Calculated properties

crystal  symmetry  case  theory  theoretical E_gap [eV]  experiment
ScNbO4  P-4m2  -  DFT-LDA  1.8  ScNbO4 (P2/c): optical gap 4.8 eV (from a fit with excitons, not a Tauc plot, at room temperature, by diffuse reflectance, on a powder)
hcp Sc  -  at 3 GPa  PW91  0.0  Sc (P63/mmc) at ambient pressure: band gap 0 eV (a metal, no gap)
Co3Ni3W2  Amm2, no. 38  -  GGA-PBEsol  0.0  -
Bi3Al2In  P3m1, no. 156  on the lattice of InAl2Sb3  GGA-PBEsol  0.0  -
SnSi4C5  P3m1, no. 156  -  GLLB-SC  1.5  -
21R-ZnS  -  started as R3m (form 1)  HSE  3.4  ZnS (phase not stated): band gap 3.6 eV (bulk)
TiSiC2  Ima2, no. 46  -  GLLB-SC  2.5  -
Co2AsI  -  free-standing 2D crystal, on the lattice of Fe2AsI  PW91  0.0  -
rock-salt RbI  Fm-3m  -  GW (G0W0 from PBE)  6.0  band gap 6.1 eV (rocksalt)
β-Nb2N  -  -  vdW-DF-cx  0.0  Nb2N (hexagonal, P63/mmc): band gap 0 eV (a metal, no gap)
NbLiS3  Cc, no. 9  at 16 GPa  optB86b-vdW  0.4  -
ZnNa2O2  Ibam, no. 72  -  DFT-LDA  1.6  -
NiPd2RuGe2  P-4m2, no. 115  -0.5% biaxial strain in the (001) plane  r²SCAN  0.0  -
MnCu7Sb4  Amm2  -  GGA-PBEsol  0.0  -
Hg3Ba2As2O2  I4/mmm, no. 139  -  HSEsol  0.0  -
Mg3SbBi  P3m1, no. 156  -  GGA-PBEsol  0.0  -